Simulation summary

crystal  space group  system  observed  theory  remark  result
LiBa₂OsO₆  Fm3̄m, No. 225  -  volume 13.31 Å³/atom (diffraction)  r2SCAN meta-GGA  -  atomic volume 13 A^3/atom
LaGeO₂N  C2/c, No. 15  spin polarisation off  -  DFT (PBE)  -  density 5.61 g/cm^3; cohesive energy 5.82 eV atom⁻¹
NpIr2Ge2  C2/m  -  -  r2SCAN meta-GGA  -  atomic volume 19 A^3/atom
Sc₃Co₄Ge₄  Immm, No. 71  -  -  r2SCAN meta-GGA  -  heat of formation -0.6 eV atom⁻¹
Sr₂CdGe₂O₇  C2/c, No. 15  -  -  r2SCAN meta-GGA  -  density 5.33 g/cm^3; cohesive energy 4.94 eV atom⁻¹
Ca₂IrZn₃  R3̄m, No. 166  -  -  r2SCAN+rVV10  -  computed band gap 0.0 eV
Mg₃TeO₆ (magnesium orthotellurate)  R3̄, No. 148  -  -  PET-OMAD, Reuss's bound at 300 K (on a structure that the potential relaxed and DFT didn't)  -  KR (300 K, MLIP) 119 GPa
Mn2FeCrO6  Ibca  -  -  r2SCAN+U  -  highest magnetic moment on any atom 3.95 Bohr magnetons; saturation magnetic polarisation Js 0.22 T; ferromagnetic stabilization energy relative to the lowest competing magnetic order -37 meV per magnetic atom
RbTlIn₂Te₄  I422, No. 97  -  -  HSEsol  -  computed band gap 2.0 eV
Li₄CuAl₃O₈  R3̄m, No. 166  -  -  r2SCAN meta-GGA  -  highest magnetic moment on any atom 1.00 Bohr magnetons; saturation magnetic polarisation Js 0.00 T; ferromagnetic stabilization energy relative to the lowest competing magnetic order -38 meV per magnetic atom
Lu₃O₄I  Cmcm, No. 63  -  -  r2SCAN meta-GGA  -  computed band gap 4.8 eV
CsZnAlP₂  I4̄m2, No. 119  -  -  r2SCAN meta-GGA  -  density 3.92 g/cm^3; energy relative to the most stable decomposition products -41 meV per atom; cohesive energy 3.16 eV atom⁻¹
spinel HgAl₂S₄  -  -  -  GW (G0W0 from r2SCAN)  -  computed band gap 2.7 eV
KAcF₄  I4₁/amd, No. 141  -  -  r2SCAN meta-GGA  -  atomic volume 18 A^3/atom
ZrSiS (zirconium silicon sulfide)  P4/nmm, No. 129  -  density 4.96 g/cm³ (tetragonal, calculated from X-ray cell)  DFT (PBE)  -  density 4.89 g/cm^3; cohesive energy 5.84 eV atom⁻¹; electronic density of states at the Fermi level N(EF) 0.14 per eV per atom
K2BeS2  Ibam  -  -  HSE06 hybrid DFT  -  net spin moment 0.0 μB/atom
LuFe₂O₄  P1, No. 1  -  LuFe2O4 (R-3m): net moment 0.414 μB/atom (a saturated moment, from the magnetisation)  r2SCAN+U  -  net spin moment 0.0 μB/atom
K3PdO2  C2/m  -  -  r2SCAN meta-GGA  the magnetic order is undecided  net spin moment 0.0 μB/atom
K₃GdF₆  P2₁/c, No. 14  -  -  r2SCAN+rVV10  -  density 3.50 g/cm^3; energy relative to the most stable decomposition products 48 meV per atom; cohesive energy 4.79 eV atom⁻¹
Ba₂Sn₂TeSe₃  Pc, No. 7  -  -  HSE06+D3  -  computed band gap 1.8 eV
Ta₂MoOs  Fm3̄m, No. 225  -  -  DFT (PBEsol)  -  ratio of the DOS at EF to the average DOS on the emptier side 0.45; average density of states on the emptier side 0.61 per eV per atom
KFe₂Se₂  C2/m, No. 12  -  -  r2SCAN+rVV10  -  net spin moment 0.0 μB/atom
Mn₂CrBr₆  Pnnm, No. 58  element: Cr  -  r2SCAN+U+V (U and V by linear response)  -  maximum local magnetic moment (r2SCAN+U+V) 4.58 Bohr magnetons
CsIO4  I41/a  -  CsIO4 (Pnma): volume 21.20 Å³/atom (diffraction)  r2SCAN+rVV10  -  atomic volume 21 A^3/atom